{"compound": "monoclinic AlHg2CuTe4", "space_group": "No. 8", "method": "MACE-MPA-0 (machine-learned potential)", "mean atomic volume [Å3/atom]": 33}
{"compound": "rhombohedral Ca2PAt", "space_group": "No. 166", "method": "PET-MAD-S 1.6+D3(BJ) (machine-learned potential)", "mean atomic volume [Å3/atom]": 30}
{"compound": "TiS3", "space_group": "Cmcm", "system": "-1.5% biaxial strain in the (010) plane", "method": "GFN1-xTB (tight binding)", "remark": "doubtful: it relaxed to a cell whose proportions differ from the given one's by over 8%", "mean atomic volume [Å3/atom]": 16, "measured": "unstrained TiS3 (P21/m): volume 18.12 Å³/atom (293 K, diffraction)"}
{"compound": "tetragonal Mo3Hf", "space_group": "No. 123", "method": "optB88-vdW", "mean atomic volume [Å3/atom]": 17}
{"compound": "monoclinic CdHgS2", "space_group": "No. 8", "method": "r²SCAN+rVV10", "mean atomic volume [Å3/atom]": 25}
{"compound": "Ag2ZnSnS3Te", "space_group": "Cm", "method": "WC", "mean atomic volume [Å3/atom]": 24}
{"compound": "monoclinic LaBrI2", "space_group": "No. 11", "method": "PET-OMat-S (machine-learned potential)", "mean atomic volume [Å3/atom]": 38}
{"compound": "tetragonal Sc2Mg2N2SO", "space_group": "No. 139", "method": "r²SCAN+D3(BJ)-ATM", "mean atomic volume [Å3/atom]": 12}